First-principles data

compound; space group; case; functional; remark; result; lab value
TaMg2N3; C2/m, no. 12; substitutional molybdenum impurity at the tantalum site (Mo_Ta), substitution level 1/6; r2SCAN+D3(BJ)-ATM; -; total spin magnetic moment of the cell 1 Bohr magnetons; -
CoFe3Ta2; -; (10-10)-cut slab, ~12 Å thick, indexed on the ordered crystal's axes, outermost Fe replaced by Mo; DFT-PBEsol; -; "average nearest-neighbor distance 2.443 angstrom; thickness excluding van der Waals radii 11.30 angstrom; distance from a substituted site to the nearest host atom in the film 2.459 angstrom"; -
VW; P4/nmm; (001) surface, 12.2 Å film; PBEsol+DMFT; -; "maximum long-time d-shell magnetic moment in the paramagnetic phase 0.209 Bohr magnetons; largest instantaneous d-shell magnetic moment 1.846 Bohr magnetons; effective mass enhancement 1.107"; -
γ-titanium aluminide; P4/mmm, no. 123; substitutional molybdenum impurity at the titanium site (Mo_Ti), substitution level 1/16; DFT-HSE06; -; N(E) within ~0.4 eV of EF 0.554 states/eV per atom; -
SnSSe; C2, no. 5; neutral tin antisite on the selenium site (Sn_Se), cell size N_atoms = 36; PBE0; -; "theoretical largest spacing between adjacent energy levels near the Fermi level 2.571 eV; theoretical energy of the lowest unoccupied state relative to the highest occupied state 2.571 eV"; SnSSe (alloy, P-3m1): band gap = 1.59 eV (nanostructure, diffuse reflectance)
VCrCsCl6; P312, no. 149; neutral interstitial lithium atom (Li_i), 27-atom supercell, referenced to the pure elements; DFT-r2SCAN; -; defect formation energy -1.9 eV; -
WVS2Se2; P3m1; neutral S vacancy (site 3 of 4), 36-atom cell, from the pure elements; rVV10; -; defect formation energy 1.7 eV; -
Ta2AlC MAX phase; P63/mmc; Ge substituting for Al, 1 in 8; DFT-PBEsol; -; N(E) within ~0.4 eV of EF 0.335 states/eV per atom; -
Al2Ga4As3P3; C2, no. 5; -; DFT (LDA); doubtful; CBM effective mass 0.26 m_0; -
FeCu2Co2Pt4; Cm; -; GAM; -; magnetic moment 0.9 μB per atom; -
Ga4PtRu3; R-3m, no. 166; -; DFT-r2SCAN; -; N(E) within ~0.2 eV of EF 0.273 states/eV per atom; -
Sn2Cu2Pd; P-6m2, no. 187; (11-20) surface plane, 4.4 Å thick layer; DFT-PBEsol; -; N(E) within ~0.2 eV of EF 0.397 states/eV per atom; -
ZnAg2CaF8; C2/m, no. 12; (010) surface plane, 10.3 Å thick layer; r2SCAN+D3(BJ); -; work function φ 7.3 eV; -
Ru3Cr; Imm2, no. 44; (100) surface plane, 8.0 Å thick layer; DFT-PBEsol; -; work function φ 4.4 eV; -
Zn7CaO8; P3m1, no. 156; -; PBEsol+D3(BJ); -; "theoretical largest spacing between adjacent energy levels near the Fermi level 1.285 eV; theoretical energy of the lowest unoccupied state relative to the highest occupied state 1.285 eV"; -
NbLiSO; C2/m, no. 12; -; DFT-PBEsol; doubtful: the cell and its end members may not have kept one structure; energy relative to the composition-weighted average of LiNbO2 and LiNbS2 in their P63/mmc forms 146.3 meV/atom; -
Sr2Sb2Te; I4/mmm; (101) surface, 4.2 Å film; MS0; -; ionization potential (IP) 3.4 eV; -
CoNi2Cu3Al6; Cmmm; Cd substituting for Al (8-fold site), 4.17% Cd; HSEsol; -; "N(E) within ~0.4 eV of EF 0.206 states/eV per atom; spin polarization ratio near the Fermi energy -5.83 %; total spin magnetic moment of the cell 4.072 Bohr magnetons; maximum atom-resolved spin moment 1.287 Bohr magnetons"; -
Hg4S2SeTe; I-42m, no. 121; substitutional bismuth impurity at the tellurium site (Bi_Te), substitution level 1/4; r2SCAN+rVV10; doubtful; "total spin magnetic moment of the cell 0.259 Bohr magnetons; maximum atom-resolved spin moment 0.096 Bohr magnetons"; -
Be4CoAl; F-43m; Ir substituting for Co, 1 in 8; SevenNet-0 (machine-learned potential); -; energy of substitution -0.9 eV; -
W2SrO6; C2/m, no. 12; (010) surface plane, 13.2 Å thick layer; DFT-PBEsol; -; surface energy 1.0 J/m2; -
PbSn2Si3C4Ge2; P1, no. 1; -; MS2; doubtful: it includes the strain energy of another functional's geometry; energy relative to the composition-weighted average of Sn3Si3C4Ge2 and Pb3Si3C4Ge2 in their Cm forms 33.34 meV/atom; -
RuTaGe; P-6m2, no. 187; (11-20) surface plane, 6.4 Å thick layer; DFT-r2SCAN; -; "average nearest-neighbor distance 2.540 angstrom; height difference between the highest and lowest nuclei in the film 4.959 angstrom; min. internuclear distance 2.397 angstrom"; -
Ni10Al2Se3S; Amm2; -; r2SCAN+rVV10; -; "N(E) within ~0.4 eV of EF 0.513 states/eV per atom; energy relative to the composition-weighted average of Ni5AlSe2 and Ni5AlS2 in their I4/mmm forms -0.572 meV/atom"; -
Sn4AlAg3Ca2; P-4m2, no. 115; neutral vacant calcium site (Va_Ca), cell size N_atoms = 30; optB88-vdW; -; N(E) within ~0.4 eV of EF 0.291 states/eV per atom; -
AgW7; Cmmm, no. 65; (010) surface plane, 6.6 Å thick layer; DFT-PBEsol; -; work function φ 4.9 eV; -
GaAgAu5; P4/mmm, no. 123; -; r2SCAN-L; -; N(E) within ~0.4 eV of EF 0.290 states/eV per atom; -
Pb3GeSe6; Pm; -; rev-vdW-DF2; -; heat of formation -0.3 eV/atom; -
NbHf3CN2; I4mm, no. 107; (100) surface plane, 11.2 Å thick layer; DFT-r2SCAN; -; surface energy 1.7 J/m2; -
Y3Sc5N8; Cm; neutral N interstitial, 32-atom cell, from the pure elements; BEEF-vdW; doubtful: it includes the strain energy of another functional's geometry; defect formation energy 2.8 eV; -
Cu2Ag; I4/mmm, no. 139; neutral silver antisite on the copper site (Ag_Cu), 27-atom host supercell, Cu-rich regime; SevenNet-l3i5 (machine-learned potential); -; defect formation energy -0.1 eV; -
tetragonal strontium hafnate; -; substitutional indium impurity at the strontium site (In_Sr), substitution level 1/8; DFT (LDA); -; "total spin magnetic moment of the cell 0.999 Bohr magnetons; maximum atom-resolved spin moment 0.358 Bohr magnetons"; -